DFT results

crystal; symmetry; functional; result; experiment
yttrium dodecaboride; Fm-3m; PBE; formation energy per atom -0.2 eV/atom; -
europium monotelluride; P6_3/mmc; r2SCAN+rVV10; average volume per atom 35 A^3/atom; EuTe (Fm-3m): volume 35.68 Å³/atom (diffraction)